Computed values

crystal  symmetry  case  functional  remark  cell volume per atom [A^3/atom]  measured
Hg2Be3Se3Te2  Cm  +2% uniaxial strain along [010]  GGA-PBEsol  -  23.4  -
cubic niobium stannide  -  -  r²SCAN  -  18.6  volume = 18.42 Å³/atom (diffraction)
VRb2I5Br  I4mm  -  GGA-PBEsol  -  36.9  -
Ga2PN  Pmc2_1  -  PET-OMAD-S+D3(BJ) (machine-learned potential)  -  14.9  -
IrRuGa2  Fm-3m  -  r²SCAN+rVV10  -  13.5  -
Li2SrSe2  I4_1/amd  -  HSE  -  25.6  -
Cu3Co4  I4/mmm  -  MACE-MPA-0 (machine-learned potential)  -  11.4  -
Hf2ZrCo3  P4/mmm  -  LDA  doubtful  14.7  -